DFT results

1. Ba₂CuTe₃ (space group P-6), at 8 gigapascals: DFT (PBEsol) density 5.910 g/cm^3, mean nearest-neighbour distance 2.671 Å, shortest bond length from Cu to its first coordination sphere 2.415 Å, longest center-to-vertex distance in the Cu coordination polyhedron 2.415 Å, relative change in volume ΔV/V0 -27.98 %
2. Ti2Si3C5 (space group R3m): PET-MAD-S 1.6 (machine-learned potential) (remark: without LO-TO splitting) maximum zone-center phonon frequency (no LO-TO splitting) 847 cm^-1
3. W (space group Im-3m): PET-MAD-S 1.6 (machine-learned potential) average volume per atom 16 Å³ per atom [measured: volume = 15.85 Å³/atom (diffraction)]
4. TaHfC₂ (space group P4/mmm): MACE-MPA-0 (machine-learned potential) shear modulus (VRH average) 230.5 GPa, Hill-averaged Young's modulus 560.5 GPa, elastic tensor component C11 633.8 GPa, elastic tensor component C12 214.1 GPa, elastic tensor component C13 145.6 GPa, elastic tensor component C33 679.2 GPa [measured: TaHfC2 (alloy, Fm-3m): Young's modulus = 523.8 GPa]
5. K₂NaCl₃ (space group P-3m1): DFT (PBE) average volume per atom 29 Å³ per atom
6. Hf₂TiNbN₄ (space group Pmn2₁), (001)-plane biaxial strain: -1%: PET-OMAD-S (machine-learned potential) strain energy Es 3.594 meV/atom, average in-plane stress (tensile positive) -5.487 GPa
7. Pb₂SSe (space group P2/m), +2% (010) biaxial strain, out-of-plane dimension fixed: PET-MAD-S 1.6 (machine-learned potential) lowest optical-branch frequency at the BZ center (negative for an imaginary mode) -53.28 cm^-1
8. YNbO₄ (space group P2/c), (010)-plane biaxial strain: +2%: SevenNet-l3i5 (machine-learned potential) average volume per atom 13 Å³ per atom [measured: unstrained YNbO4 (C2/c): volume = 12.22 Å³/atom (diffraction)]
9. ZrSeS (space group P3m1), cell parameters taken from SnSeS: r²SCAN+D3(BJ) average electron effective mass 0.67 m0
10. Ba₂LaAg₅S₆ (space group C2/m), (001)-plane biaxial strain: -2.4%: CHGNet 0.3.0 (machine-learned potential) strain energy Es 4.572 meV/atom, average in-plane stress (tensile positive) -1.276 GPa
11. tausonite (SrTiO₃), (111)-plane biaxial strain: -1.5%: DFT (PBEsol) average volume per atom 12 Å³ per atom [measured: unstrained SrTiO3 (Pm-3m): volume = 11.91 Å³/atom (diffraction)]
12. KNaH2S2 (space group Pm): DFT (LDA) (remark: doubtful: it includes the strain energy of another functional's geometry) formation energy from the elements -0.8 eV atom⁻¹
13. K₃Na₂Cl₅ (space group Immm), +1% axial strain along [010] at fixed cross-section: DFT (PBE) strain energy Es 0.364 meV/atom, σ (uniaxial, tension positive) 0.382 GPa
14. BaSrTi₂O₆ (space group Pm), at 6 gigapascals: r²SCANh (remark: doubtful: the cell may not be fully relaxed) computed VBM–CBM gap 3.1 eV [measured: Ba0.5Sr0.5TiO3 (alloy, Pm-3m): optical gap = 3.2 eV (film, spin-coated at 8000 rpm on Si, annealed at 850 C, Tauc plot from reflectance)]
15. In₄NAsSb₂ (space group R3m): DFT (r2SCAN) density of states within about 0.2 eV of the Fermi energy 0.176 states/eV per atom
16. TaTi4C5 (space group I4/mmm): DFT (PBE) density of states within about 0.2 eV of the Fermi energy 0.226 states/eV per atom
17. corundum-type In₂O₃ (space group R-3c), +3% (0001) biaxial strain, out-of-plane dimension fixed: DFT (PBE) computed minimum direct band gap 0.860 eV [measured: unstrained In2O3 (bixbyite, Ia-3): optical gap = 3.71 eV]
18. CdPbSe₂ (space group R-3m): MACE-MPA-0 (machine-learned potential) lowest optical-branch frequency at the BZ center (negative for an imaginary mode) 44.89 cm^-1
19. TiSiO₄ (space group Cmmm), ε_[001] = -1%, uniaxial: MACE-MPA-0 (machine-learned potential) strain energy Es 1.258 meV/atom, σ (uniaxial, tension positive) -4.353 GPa
20. NaCsClI (space group P4/mmm): DFT (PBEsol) formation energy from the elements -1.6 eV atom⁻¹
21. TaNb₃As₂P₂ (space group Cm): hybrid DFT (HSE06) computed VBM–CBM gap 0.0 eV
22. Sr2PbHf3O9 (space group P4/mmm), +3.6% shear strain between [100] and [001]: DFT (PBE) strain energy Es 4.502 meV/atom, shear stress 2.822 GPa
23. Co₃Pt₂Ni₃ (space group P-4m2): rSCAN computed VBM–CBM gap 0.0 eV
24. EuSrSiS₄ (space group P2₁/m): PBE+U average volume per atom 25 Å³ per atom